First-principles data

TiSe$_{2}$ [P6$_{3}$mc, #186], +0.8% biaxial strain in the (0001) plane by r2SCAN+rVV10 -> theoretical electronic band gap 0.00 eV; vs experiment: unstrained TiSe2 (1T, normal state (1x1x1), P-3m1): band gap = 0.07 eV (300 K, earlier equilibrium experiments)
SrAu$_{2}$In$_{2}$ [P4/nmm, #129] by MS1 -> average volume per atom 24.8 A^3/atom; vs experiment: SrAu2In2 (Pnma): volume = 24.10 Å³/atom (273 K, diffraction)
LiAgAl$_{2}$Sn$_{2}$Se$_{8}$ [Imm2, #44], +0.5% uniaxial strain along [001] by PET-OMat-S (machine-learned potential) -> average volume per atom 24.4 A^3/atom
NbS$_{2}$ [R$\bar{3}$m, #166], -2% uniaxial strain along [11-20] by rVV10 -> average volume per atom 20.2 A^3/atom
Ta$_{2}$W$_{3}$Mo$_{2}$ [R$\bar{3}$m, #166], +2% biaxial strain in the (0001) plane, other dimensions held by HSE12s -> theoretical electronic band gap 0.00 eV
CrVO4-type GaPO$_{4}$ [Cmcm, #63], on the lattice of AlPO4 by HSE06 -> theoretical min. direct gap 6.062 eV; vs experiment: unstrained GaPO4 (P3121): band gap = 7.1 eV
Ni2InBi3 [Amm2], on the lattice of Ag2InBi3 by r2SCAN -> density of states N(E) averaged over approximately E$_{F}$ ± 0.2 eV 0.748 states/eV per atom
Fe$_{4}$NiGa$_{2}$ [R$\bar{3}$m, #166], +1.5% biaxial strain in the (0001) plane by LDA -> total magnetic moment per atom 1.17 μB per atom
Hf$_{3}$NiC [Cmcm, #63] by HSE06 -> density of states N(E) averaged over approximately E$_{F}$ ± 0.2 eV 0.453 states/eV per atom
Ba2BiVN4 [P4mm] by SCAN -> density of states N(E) averaged over approximately E$_{F}$ ± 0.2 eV 0.154 states/eV per atom
LaAgAsF [P4/nmm, #129] by PET-MAD-S 1.6 (machine-learned potential) -> formation enthalpy -2.10 eV per atom
SrMg$_{2}$O$_{3}$ [Immm, #71], on the lattice of BaMg2O3 by mBJ -> theoretical electronic band gap 4.94 eV